DFT results

According to HSE06, RbIn₃S₅ [P2/m, monoclinic] has a mean atomic volume of 25.2 Å3/atom.

At the r2SCAN+rVV10 level, Sr₁₄Nb₆O₂₉ [P1, triclinic] shows a mean atomic volume of 14.6 Å3/atom.

At the r²SCAN level, CoBe₄ [I4/m, tetragonal] shows a mean atomic volume of 8.1 Å3/atom.

At the r²SCAN level, NaAg₃Al₂ [P6/mmm, hexagonal] shows a mean atomic volume of 19.5 Å3/atom.

At the rev-vdW-DF2 level, HgTeSe₂ [C2/m, monoclinic] shows a mean atomic volume of 27.6 Å3/atom.

At the HSE06 level, ordered CuTe₀.₅Se₁.₅ [Cc, monoclinic] shows a mean atomic volume of 23.7 Å3/atom.

According to r²SCAN, LiYMgTeO6 [P21] (no spin) has a mean atomic volume of 11.3 Å3/atom.

According to r²SCAN, Ba₃Sc₂WO₉ [P3̄m1, trigonal] has a mean atomic volume of 14.0 Å3/atom.

According to r2SCAN0, SrCa4O5 [C2/m] has a mean atomic volume of 14.3 Å3/atom.

At the r²SCAN level, Ti3CSe [Cmcm] shows a mean atomic volume of 13.8 Å3/atom.

At the HSE06+D3 level, ottemannite Sn₂S₃ shows a mean atomic volume of 22.3 Å3/atom. In the lab, it shows a volume of 23.28 Å³/atom (diffraction).

According to r2SCANh, SrMg₂N₂ [P3̄m1, trigonal] has a mean atomic volume of 14.2 Å3/atom.